crystal; space group; system; measured; method; remark; result
monoclinic GeSiO4; Cc, No. 9; -; -; PBE0@PBE; -; calculated energy gap 6.81 eV
trigonal Hg2Zn2S3Se; P3m1, No. 156; -; -; r2SCAN; -; enthalpy of formation -0.53 eV per atom
orthorhombic SnSi3Ge4; Pmm2, No. 25; +2% isotropic strain within the (001) plane; -; PBE0@PBE; doubtful: the step to a band edge, which was taken from another method's bands, may not hold here; calculated minimum direct energy gap 1.331 eV
Ga2PAs; Cm; -2% biaxial strain in the (100) plane; unstrained Ga2PAs (alloy, F-43m): band gap = 2.0 eV (300 K); GLLB-SC; -; calculated energy gap 1.77 eV
FePd; Pm-3m; at 4.5 GPa; -; LDA; not the ground state; volume per atom 12.8 Å3/atom
rhombohedral WMoS3Se; R3m, No. 160; +1.5% isotropic strain within the (0001) plane; -; GFN1-xTB (tight binding); -; hole conductivity effective mass (directional harmonic mean) 1.202 m₀
alpha-manganese sulfide; Fm-3m, No. 225; -; highest zone-centre phonon = 185 cm⁻¹ (rock salt, infrared reflectance); r2SCAN; "not the ground state; without LO-TO splitting"; highest optical phonon frequency at Γ 173 cm-1
orthorhombic TiCoNiSi6; Imm2, No. 44; -; -; r2SCAN; doubtful: it includes the strain energy of another functional's geometry; enthalpy of formation -0.31 eV per atom
MgMnBi2; P4/nmm; -; -; MACE-MPA-0 (machine-learned potential); doubtful: it relaxed to a cell whose proportions differ from the given one's by over 8%; volume per atom 24.8 Å3/atom
orthorhombic Y2Mg3Cd5; Amm2, No. 38; -; -; r2SCAN; -; enthalpy of formation -0.12 eV per atom
tetragonal Cu2InGaSe4; I-4, No. 82; +1.5% isotropic strain within the (001) plane; -; PBE; -; relative change in the (001) interplanar spacing -1.835 %
Sr2HfTiO6; Fm-3m; -; -; PBEsol; -; volume per atom 12.8 Å3/atom
rhombohedral lanthanum lutetium oxide; R-3c, No. 167; under 16 GPa; -; revPBE+D3(BJ); -; effective mass of electrons 0.65 m₀
monoclinic Sc2Cd3SnO8; Cm, No. 8; +1% strain applied along the [001] axis; -; r2SCAN; -; "hole conductivity effective mass (directional harmonic mean) 3.589 m₀; strain-induced change in total energy 0.385 meV atom⁻¹; uniaxial stress (tension positive) 1.011 GPa"
rhombohedral Sn2Si3CGe4; R3m, No. 160; +3% isotropic strain within the (0001) plane; -; PBE; -; relative change in the (0001) interplanar spacing -1.173 %
hexagonal Ti3C2Ge; P6_3/mmc, No. 194; -1.6% isotropic strain within the (0001) plane; -; PET-OMAD-S (machine-learned potential); -; volume per atom 11.7 Å3/atom